Simulation summary

1. Al4Se3S [Cm]: rev-vdW-DF2 enthalpy of formation -0.8 eV per atom
2. O₅TaV [Pmn2₁, orthorhombic]: PBE cell parameter a 3.756 angstrom, b lattice parameter 3.981 angstrom, cell length c 12.48 angstrom, density ρ 5.551 g/cm3, average nearest-neighbor distance 1.788 angstrom, shortest Ta–neighbor distance in the first coordination shell 1.831 angstrom
3. ordered Ga₀.₆Al₀.₄P [R3m, rhombohedral]: PBEsol+D3 volume 20 Å³ per atom
4. hcp Co: EAM (force field) elastic constant C44 65.12 GPa [observed: C44 75 GPa (single crystal, ultrasound)]
5. MgAg2GeTe4 [I-4], -1.6% biaxial strain in the (001) plane: PET-MAD-S 1.6 (machine-learned potential) volume 32 Å³ per atom
6. rock salt MoN: optB88-vdW enthalpy of formation -0.3 eV per atom [observed: MoN (phase not stated): formation enthalpy -70 kJ/mol]
7. Hf2ZrNbO8 [P-4m2]: r2SCAN volume 11 Å³ per atom
8. Ag₃Al₈Cu [C222, orthorhombic], +1.6% biaxial strain in the (001) plane, other dimensions held: r2SCAN (remark: doubtful) DOS near EF (about ±0.4 eV) 0.307 states/eV per atom, elastic strain energy 5.615 meV atom⁻¹
9. InLiO₄Sn [Pmc2₁, orthorhombic]: r2SCAN density ρ 5.988 g/cm3, average nearest-neighbor distance 1.999 angstrom, cell parameter a 3.189 angstrom, b lattice parameter 5.137 angstrom, cell length c 10.31 angstrom, mean Li-site bond distance (CN = 3) 1.994 angstrom
10. ordered In₀.₅Ga₀.₅N [P3m1, trigonal], on the lattice of InAlN2: PET-OMat-S (machine-learned potential) incompressibility 169 GPa
11. ordered GaSe₀.₅S₀.₅, sheet: WC theoretical direct band gap 2.310 eV
12. Ge₂N₈Si₃Sn [Pm, monoclinic], +3.6% biaxial strain in the (001) plane: PBE CBM effective mass 0.34 m_e
13. C₂SiTa [Pm, monoclinic]: SCAN DOS near EF (about ±0.4 eV) 0.321 states/eV per atom
14. B2 BrRb, +2.25% uniaxial strain along [110], other dimensions held: PW91 CBM effective mass 0.32 m_e
15. CoNi₃Si₈ [Pm3̄m, cubic], +0.5% biaxial strain in the (001) plane: PBE elastic strain energy 0.442 meV atom⁻¹, average in-plane stress (tensile positive) 1.073 GPa
16. PtS₄Sn, sheet, +1% biaxial strain in its plane: HSE06@PBE electron affinity 4.7 eV
17. ordered W₀.₅Mo₀.₅S₂, sheet, +2.25% biaxial strain in its plane: PET-OMAD-S (machine-learned potential) softest optical mode frequency at q = 0 (negative if unstable) 136.0 cm^-1
18. HfTa3NbC5 [I4mm]: BLYP DOS near EF (about ±0.2 eV) 0.312 states/eV per atom
19. HfZrO4 [P-4m2], +2.4% biaxial strain in the (001) plane, other dimensions held: r2SCAN elastic strain energy 23.11 meV atom⁻¹, average in-plane stress (tensile positive) 13.61 GPa
20. Al₂CuO₄ spinel: PBE incompressibility 184 GPa
21. ordered W₀.₂₅Mo₀.₇₅O₃ [Pm, monoclinic]: rVV10 softest optical mode frequency at q = 0 (negative if unstable) 45.82 cm^-1
22. HfZrCl8 [P2], +0.5% biaxial strain in the (001) plane: PBE+D3(BJ) maximum distance from Zr to its first-shell neighbors 2.680 angstrom, lattice strain Δd/d0 of the (001) planes -0.188 %
23. NaPO3 [R-3c]: LDA mh* (harmonic average over directions) 1.603 m_e
24. ordered Ga₀.₇₅In₀.₂₅Sb [P3m1, trigonal]: PET-MAD-S 1.6 (machine-learned potential) volume 30 Å³ per atom